First-principles data

## ZrPd2 (I4/mmm), in the unit cell of TiPd2
DFT-HSE06 results
calculated bandgap: 0.00 eV

## ScIr2Pb (Fm-3m)
DFT-PBEsol results
calculated bandgap: 0.00 eV

## ZrPd3B (Pm-3m)
rSCAN results
calculated bandgap: 0.00 eV

## Al4PAs3 (R3m)
LC-ωPBE results
calculated bandgap: 6.90 eV

## calcium indium oxide (Cmcm), in the unit cell of CaSc2O4
DD-PBE0+SOC results
calculated bandgap: 4.26 eV
observed: unstrained CaIn2O4 (orthorhombic, Pnma): band gap = 3.88 eV (powder, diffuse reflectance)

## Ca8AgPd3 (P422)
DFT-HSE06 results
calculated bandgap: 0.00 eV

## Pt2AgAu (P2/m), -1% biaxial strain in the (001) plane
WC results
calculated bandgap: 0.00 eV

## SrTiSb (I4/mmm)
PBEsol+SOC results
calculated bandgap: 0.00 eV

## Au2Ga2S3Se (R3m)
HSE06+D3(BJ) results
calculated bandgap: 0.00 eV

## RbSrAs (P4/nmm)
DD-RSH-CAM results
calculated bandgap: 1.73 eV

## SrCa4Bi2O2 (Pmm2)
r²SCAN0 results
calculated bandgap: 2.08 eV

## GaAl2N3 (P63mc), at 8 gigapascals
DFT-PBEsol results
calculated bandgap: 3.44 eV
observed: GaAl2N3 (alloy, P63mc): band gap = 4.87 eV (film, optical transmittance and reflectance)